Simulation summary

Calculations on rock-salt SiC (space group Fm-3m) (+3% biaxial strain in the (001) plane) with DFT (PBE) yield a volume per atom of 9 Å³/atom. In experiments on unstrained SiC (24-layer polytype, R3m), the volume is 10.37 Å³/atom (diffraction).
Calculations on orthorhombic HgGeSe2 (space group Pmn21) (+1.2% (001) biaxial strain) with DFT (PBEsol) yield a strain energy E_s of 1.200 meV/atom and an average in-plane stress (σ_xx + σ_yy)/2 (tensile > 0) of 0.709 GPa.
With HSE06@PBE, we obtain for rhombohedral cesium gallium niobium bromide (Cs4GaNbBr12) (space group R-3m) (uniaxial [1-100] strain of +1%, laterally clamped) a theoretical energy gap of 1.8 eV.
With PBE+D3(BJ), we obtain for rhombohedral aluminum bismuth oxide (AlBiO3) (space group R-3) (+2.4% biaxial strain in (0001), no Poisson relaxation) (remark: without LO-TO splitting) a highest Γ-point phonon frequency of 675 cm⁻¹.
With DFT (PBE), we obtain for trigonal indium gallium aluminum nitride (InGaAlN3) (space group P3m1) (remark: doubtful) a harmonic average of the effective mass of holes over crystal directions of 0.358 m_e.
With DFT (PBE), we obtain for tetragonal cobalt gold antimonide (Co15Au4Sb) (space group P4/mmm) a magnetization M of 1.2 μB/atom.
With DFT (PBEsol), we obtain for monoclinic ordered Y3Sc0.5Al0.5N4 (space group C2/m) (-0.5% (001) biaxial strain) (remark: doubtful: the gap is so narrow that the bands may be crossed or inverted) a theoretical lowest direct bandgap of 0.437 eV.
Calculations on rhombohedral chromium aluminum niobium selenide (Cr2AlNbSe6) (space group R3) (+1.5% biaxial strain in (0001), no Poisson relaxation) with HSE06 hybrid DFT yield a magnetization M of 0.4 μB/atom.
With PET-OMat-S (machine-learned potential), we obtain for trigonal ordered Ga0.875Al0.125As (space group P3m1) a volume per atom of 24 Å³/atom.
With DFT (PBE), we obtain for tetragonal Ag-Zr compound AgZr2 (space group I4/mmm) a volume per atom of 21 Å³/atom. In experiments on it, the volume is 21.08 Å³/atom (diffraction).
Calculations on a freestanding sheet of tin bismuth gold telluride (SnBiAuTe4) with DFT (PBE) yield a DOS within ~0.2 eV of E_F of 0.696 states/eV per atom.
Calculations on hexagonal Pd-Ag compound PdAg3 (space group P-6m2) with r2SCAN+rVV10 yield a Θ_D (elastic) of 255.3 K.